Calculated properties

Formula; Space group; Case; Method; Remark; Result; experiment
BeGeN2; Pna21; atoms: as cut; G0W0 from r²SCAN; -; bandgap calculated with G0W0 5.56 eV; BeGeN2 (Pmc21): band gap 4.9 eV (powder, diffuse reflectance)
Fe3GaGe2; P6/mmm; -; r2SCAN; -; K0 127 GPa; -
NaTmMo2O8(100); P4/nnc; -; r2SCAN; 4f levels left out; VBM depth below vacuum 8.08 eV; -
NaInO2; R-3m; -; HSE06; -; theoretical Eg 3.60 eV; band gap 3.9 eV (powder)
Zr5NiSb3(0001); P63/mcm; spin-paired calculation; PBEsol; -; work function Φ 3.43 eV; -
GdNi2; Fd-3m; -; the RPA on formation and cohesion (on r²SCAN's orbitals); -; formation energy E_f at the RPA level -0.38 eV per atom; -
Pd3Bi2S2(001); C2/m; slab: large; RPBE; -; "RPBE adsorption energy of H 0.57 eV; ΔE_OOH* (RPBE) 3.855 eV; RPBE-calculated ΔE_ads(H) − ΔE_ads(OOH) -3.28 eV"; -
platinum manganese(101); P4/mmm; -; RPBE; -; RPBE molecular adsorption energy of H2O -0.22 eV; -
TiMoRe2; Fm-3m; -; r²SCAN+rVV10; -; theoretical Eg 0.00 eV; -
ZrTa3N6(30-1); P21/m; slab: large; learned potential, on a structure that it relaxed and DFT didn't; -; hydrogen adsorption energy predicted by a machine-learning interatomic potential on a structure optimised by the potential rather than by DFT -0.699 eV; -
Ba2ZnGe2O7; P-421m; -; DD-r²SCANH with spin-orbit coupling; -; excess of the smallest direct bandgap over the fundamental bandgap at the DD-r2SCANH level 0.09 eV; -
Sr2VO(PO4)2; Cc; -; r2SCAN; -; mean atomic volume 12.0 Å³ per atom; -
scheelite strontium tungstate; -; -; an optimally tuned hybrid with spin-orbit coupling; -; theoretical Eg 7.21 eV; -
KCu2NbSe4; Ama2; -; r²SCAN+rVV10; -; mean atomic volume 25.3 Å³ per atom; volume 25.42 Å³/atom (diffraction)
Cd4SiSe6; Cc; -; r²SCAN+rVV10; -; "density 5.52 g/cm^3; energy relative to the most stable decomposition products -15 meV per atom; cohesive energy Ec 3.07 eV per atom"; density 5.58 g/cm³ (α, monoclinic, X-ray density, X-ray diffraction)
ZnGa8V7O24; P-3m1; -; r²SCAN+U; -; mean atomic volume 10.3 Å³ per atom; -